TiSe (P63/mmc) by HSE06 hybrid DFT (remark: without LO-TO splitting) → highest-frequency Γ mode without LO–TO splitting 277 cm⁻¹
IrAu3 (Pm-3m) by DFT (PBEsol) → bulk modulus K 216 GPa
antiperovskite Sc3InN (Pm-3m), -1.2% uniaxial strain along [110] by HISS → DOS near E_F (about ±0.2 eV) 0.409 states/eV per atom, E_strained − E_unstrained 1.880 meV atom⁻¹, applied uniaxial stress (σ > 0 for tension) -2.894 GPa
TaNb2N3 (Amm2) by HSE12s → computed energy band gap 0.00 eV
Al6P3AsSb2 (P3m1), -0.5% uniaxial strain along [0001] by HSE06 hybrid DFT → computed energy band gap 0.77 eV
Yb4AgPt3Sb4 (P-43m) by optB86b-vdW (remark: doubtful) → DOS near E_F (about ±0.4 eV) 0.547 states/eV per atom
RuB (P63/mmc) by DFT (PBEsol) (remark: without LO-TO splitting) → highest-frequency Γ mode without LO–TO splitting 756 cm⁻¹
YVO4 (I41/amd) by r2SCAN+D3(BJ) → V/N 13.2 A^3/atom; vs experimental value: volume 13.28 Å³/atom (diffraction)
TaMoN (P4/nmm) by DFT-LDA → DOS near E_F (about ±0.2 eV) 0.263 states/eV per atom
Ti2CN4 (P-3m1), on the lattice of Hf2CN4 by HSE06 hybrid DFT → computed smallest direct gap 2.478 eV
ordered Rb0.5K0.5AuSe0.5S0.5 (Amm2), (001) biaxial strain, ε = +0.5% by r2SCAN meta-GGA (remark: without LO-TO splitting) → highest-frequency Γ mode without LO–TO splitting 320 cm⁻¹
SrCa2O3 (P-3m1) by DFT-LDA (remark: doubtful: it includes the strain energy of another functional's geometry) → formation energy per atom -3.23 eV atom⁻¹